DFT results

Formula & Space group & Case & lab value & Theory & Remark & Result \\
\hline
rhombohedral BTO & - & [1-100] axis strained uniaxially by -1.6% & unstrained BaTiO3 (R3m): volume 12.84 Å³/atom (diffraction) & rigid-ion Morse (force field) & - & volume 12.7 Å³ per atom \\
copper zinc silicon sulfide & Pmn21 & [001] axis strained uniaxially by +2.25% & unstrained Cu2ZnSiS4 (wurtz-stannite, Pmn21): smallest direct gap 3.32 eV (300 K) & HSE06 & - & calculated smallest direct gap 2.658 eV \\
HfSiGe2O8 & C2/m & - & - & PET-OMAD-S (machine-learned potential) & - & shear modulus (Hill average) 130.9 GPa; Young's modulus (Hill average) 331.2 GPa; Poisson's ratio (Hill average) 0.265; longitudinal speed of sound in a polycrystal 7.721 km/s; transverse speed of sound in a polycrystal 4.369 km/s; elastic Debye temperature 678.8 K \\
BiSbNb2O8 & Cm & - & - & SevenNet-0 (machine-learned potential) & - & energy of formation -2.07 eV per atom \\
Hf3TiIn & Imm2 & [100] axis strained uniaxially by +1% & - & PBEsol & without LO-TO splitting & top optical phonon 215 cm⁻¹ \\
RaSnF6 & R-3 & under 12 GPa pressure & - & r2SCAN+D3(BJ) & - & lowest optical phonon at the zone centre (negative if imaginary) 121.7 cm⁻¹; mean electronic relative permittivity 2.540; long-wavelength refractive index (mean over directions) 1.594; birefringence (extraordinary less ordinary index) 0.029 \\
Rb2TeO3 & P321 & +0.75% biaxial strain in the (0001) plane & - & PET-OMAD-S (machine-learned potential) & without LO-TO splitting & top optical phonon 731 cm⁻¹ \\
chalcopyrite CdGeP2 & I-42d & -2% biaxial strain in the (110) plane & unstrained CdGeP2 (chalcopyrite, I-42d): band gap 1.8 eV (298 K) & rMGGAC & - & calculated smallest direct gap 1.736 eV \\
Ti2PtAl3 & Cmmm & - & - & PBEsol & - & bulk modulus 145 GPa \\
Sr3CaSe4 & Cmmm & - & - & r²SCAN & doubtful & mean electron mass 0.40 electron masses \\
magnesium metastannate & P21/m & biaxial ε∥ = -1.5%, (001) plane & MgSnO3 (phase not stated): optical gap 3.38 eV (film, direct allowed, spray-deposited from 1:1 Mg:Sn solution, annealed at 500 C, Tauc plot) & MVS & - & calculated band gap 2.50 eV \\
WRu2Cu & Fm-3m & - & - & PBEsol & - & bulk modulus 293 GPa \\
Al6N5P & P31m & - & - & r²SCAN & doubtful & hole mass (harmonic mean over directions) 0.871 m_e \\
K2PoI6 & I4/m & - & - & r²SCAN & doubtful & hole mass (harmonic mean over directions) 0.924 m_e \\
MgCd2AsClI2 & Pm & - & - & AM05 & - & calculated band gap 1.06 eV \\
ordered Sn3.5Si2.5C & R3m & - & - & HSE06 & - & volume 22.7 Å³ per atom \\
Zr3NbAl2C2 & P3m1 & - & - & PBEsol+DMFT & - & largest lasting moment of a d shell in the paramagnet 0.052 μB; largest instantaneous moment of a d shell 1.696 μB; mass enhancement of the quasiparticles 1.029 \\
Nb3Cr & Immm & - & - & r²SCAN & - & density 8.366 g/cm³; mean distance to the nearest neighbour 2.690 Å; lattice constant a 3.180 Å; lattice constant b 4.557 Å; lattice constant c 9.059 Å; mean distance from the Nb site to its 14 nearest neighbours 2.961 Å \\
ZrMn2 & I4/mmm & lattice fixed to that of VMn2 & - & SCAN & - & density of states within about 0.2 eV of the Fermi level 0.816 states/eV per atom; mean Fermi velocity 3.377 10⁵ m/s \\
B2 NiMn & Pm-3m & [110] axis strained uniaxially by +1.6% & - & HSEsol & - & net moment 2.50 μB per atom \\
yttrium orthoaluminate & R-3c & biaxial ε∥ = +2.4%, (0001) plane & - & r²SCAN & - & energy relative to the unstrained cell 17.64 meV/atom; mean in-plane stress, positive in tension 11.61 GPa \\
Cu2CdPbS2Se2 & Fmm2 & - & - & PET-OMat-S (machine-learned potential) & without LO-TO splitting & top optical phonon 263 cm⁻¹ \\
ordered Cs0.5Rb0.5I0.5Br0.5 & Imm2 & - & - & DD-PBE0 & - & calculated band gap 6.37 eV \\
ordered BeS0.5Se0.5 & P-4m2 & biaxial ε∥ = +2%, (100) plane & - & r²SCAN & - & lowest optical phonon at the zone centre (negative if imaginary) 192.4 cm⁻¹; mean lattice thermal conductivity at 300 K 63.07 W/(m K); lattice thermal conductivity across the c axis at 300 K 69.19 W/(m K); lattice thermal conductivity along the c axis at 300 K 50.85 W/(m K); mean lattice thermal conductivity at 300 K with a single isotope of each element 73.37 W/(m K) \\